First-principles data

## C15 CaNi₂ (space group Fd-3m), (001) plane strained biaxially by +2.4%
DFT-PBE results
atomic volume: 15.9 A^3/atom

## BiVC₂ (space group P6₃mc)
DFT (LDA) results
remark: doubtful: the gap is so narrow that the bands may be crossed or inverted
calculated min. direct gap: 0.463 eV

## 2H-tungsten telluride
rVV10 results
electron effective mass: 0.46 m0

## hafnium dioxide (HfO₂) (space group P4₂/nmc), +2% uniaxial strain parallel to [001]
DFT-PBEsol results
lattice parameter a: 3.545 Å
unit cell dimension c: 5.234 Å
mass density: 10.63 g/cm^3
average nearest-neighbour interatomic distance: 2.050 Å
minimum first-shell coordination distance d_min of O: 2.050 Å
longest O bond length in the first coordination shell: 2.050 Å
expt.: unstrained HfO2 (tetragonal, P42/nmc): density = 10.01 g/cm³ (high-temperature phase)

## Zr2VCN2 (space group P-3m1)
SevenNet-0 (machine-learned potential) results
E_f: -1.14 eV/atom

## Cu₃TaSe₂S₂ (space group Cmm2), (001) plane strained biaxially by +2%
DFT-PBEsol results
total energy per atom referenced to zero strain: 4.907 meV/atom
average in-plane stress (tensile positive): 1.942 GPa

## Ta2NbCo9 (space group R3m)
MACE-MPA-0 (machine-learned potential) results
remark: without LO-TO splitting
highest Γ-point phonon frequency: 267 cm⁻¹

## C54 titanium disilicide (space group Fddd), -0.75% uniaxial strain parallel to [100]
optB88-vdW results
atomic volume: 14.4 A^3/atom
expt.: unstrained TiSi2 (Fddd): volume = 14.14 Å³/atom (diffraction)

## Cs2Sn2Cl3Br3 (space group P-4m2)
DFT (LDA) results
electron effective mass: 0.17 m0

## L12-ordered Cu₃Ag, (001) plane strained biaxially by -2%
TPSS results
atomic volume: 12.7 A^3/atom

## TiCoSi (space group Pnma)
DFT-PBE results
atomic volume: 13.1 A^3/atom

## Cu5S3Se2 (space group R3m)
DFT-PBE results
atomic volume: 18.9 A^3/atom

## In₃GaSe₃S (space group P3m1)
PBE+D3(BJ) results
E_f: -0.51 eV/atom

## SnGe (space group I-4m2), -1% uniaxial strain along [110]
DFT-r2SCAN results
total DOS at the Fermi energy: 0.396 states/eV per atom
average Fermi velocity: 12.94 10⁵ m/s
total energy per atom referenced to zero strain: 0.855 meV/atom
uniaxial tensile stress (negative in compression): -1.086 GPa

## FeZnTe2 (space group R3m)
MACE-MPA-0 (machine-learned potential) results
remark: not the ground state
E_f: -0.10 eV/atom

## Sn₃GeO₄ (space group Cm)
rVV10 results
lattice parameter a: 5.167 Å
lattice parameter b: 4.658 Å
unit cell dimension c: 11.89 Å
mass density: 5.719 g/cm^3
average nearest-neighbour interatomic distance: 2.101 Å
β angle of the conventional unit cell: 91.54 °